Calculated properties

## Mo2Se3Te (P3m1)
PBE+D3(BJ) results
conduction-band effective mass: 0.51 m0

## diamond-cubic Ge (Fd-3m)
GFN1-xTB (tight binding) results
mean atomic volume: 24.4 Å³/atom
measured: volume = 22.63 Å³/atom (298 K, diffraction)